Simulation summary

revTPSS gives 2-MnP₄ (P1̄) a ΔE_f of -0.38 eV/atom.
HISS predicts that kesterite-type Cu₂ZnSnS₄ (using the r²SCAN-relaxed structure) has a theoretical smallest direct band-gap energy E_g,dir of 1.81 eV.
DFT (LDA) gives Cr2 O4 Zn1 (Fd3̄m) (remark: the highest of several) an ω_LO(Γ) of 674 cm-1.
optB86b-vdW predicts that RuGa2 (Fddd) has a theoretical smallest direct band-gap energy E_g,dir of 0.83 eV.
In experiments on Mg3Al2Si3O12 (Ia-3d), the volume is 9.36 Å³/atom (100 K, diffraction). BLYP predicts that pyrope (Mg₃Al₂Si₃O₁₂) has an atomic volume of 9.9 Å³ per atom.
r2SCAN+D3 predicts that Ba(IO₃)₂·H₂O (C2/c) has a theoretical E_gap of 4.22 eV.
In the lab, Mg2Pb (Fm-3m) shows a Debye temperature of 274 K. revPBE+D3 predicts that antifluorite Mg₂Pb has a longitudinal wave velocity v_l of 3.78 km/s, a transverse sound velocity of 2.24 km/s and a θ_Debye of 249 K.
Experiment gives Fe3Si (Fm-3m) an ordered moment of 1.35 μB (DO3 ordered, for Fe, polarized neutron diffraction). BEEF-vdW predicts that Fe3Si (Fm-3m) has a μ_spin(Fe) of 2.60 μ_B.